## tetragonal MnFe$_2$Rh (space group I4/mmm)
r2SCAN meta-GGA results
net moment: 2.48 μB per atom

## hexagonal HfPd$_2$ (space group P6/mmm)
DFT (PBEsol) results
volume: 16.6 Å³ per atom

## cubic TiFe$_2$Ga (space group Fm-3m)
r2SCAN meta-GGA results
remark: doubtful; without LO-TO splitting
top optical phonon: 279 cm⁻¹

## rhombohedral ScSbFe$_2$O$_6$ (space group R3), in the unit cell of ScSbNi$_2$O$_6$
optB86b-vdW results
net moment: 0.80 μB per atom

## tetragonal HfRu$_2$P$_2$ (space group I4/mmm)
r2SCAN meta-GGA results
density of states within about 0.2 eV of the Fermi level: 0.334 states/eV per atom
Drude plasma energy (mean over directions): 5.026 eV
Drude plasma energy (in the basal plane): 4.476 eV
Drude plasma energy (along c): 5.976 eV
resistivity times mean free path, ρλ (mean over directions): 13.08 10⁻¹⁶ Ω m²
resistivity times mean free path, ρλ (in the basal plane): 15.49 10⁻¹⁶ Ω m²

## rhombohedral strontium titanium oxide (space group R-3), ε$_{biax}$ = +3% in the (10-10) plane
rigid-ion Morse (force field) results
volume: 14.3 Å³ per atom
lab value: unstrained SrTiO3 (Pm-3m): volume 11.85 Å³/atom (diffraction)

## triclinic Ba$_4$Zn$_3$HgAs$_4$ (space group P1)
PBE0 results
calculated band gap: 1.44 eV

## monoclinic Mg$_2$HgZnSeTe$_3$ (space group Cm)
DFT-LDA results
remark: doubtful: it includes the strain energy of another functional's geometry
energy of mixing from Mg3ZnSeTe3 and Hg3ZnSeTe3 in the Cm structure: 19.43 meV/atom

## cubic CuPbBi (space group F-43m), at 3 GPa
DFT (PBEsol) results
lowest optical phonon at the zone centre (negative if imaginary): 81.21 cm⁻¹

## hexagonal MgPrZn (space group P-62m)
DFT (PBEsol) results
density: 5.566 g/cm³
mean distance to the nearest neighbour: 2.914 Å
lattice constant a: 7.266 Å
lattice constant c: 4.514 Å
mean distance from the Pr site to its 15 nearest neighbours: 3.419 Å

## tetragonal WNi$_3$In$_2$ (space group P4/mmm), in the unit cell of WNi$_3$Mg$_2$
SevenNet-0 (machine-learned potential) results
remark: doubtful: it relaxed to a cell whose proportions differ from the given one's by over 8%; without LO-TO splitting
top optical phonon: 231 cm⁻¹

## Mo6GaSb (space group Pm-3)
DFT (PBEsol) results
bulk modulus: 243 GPa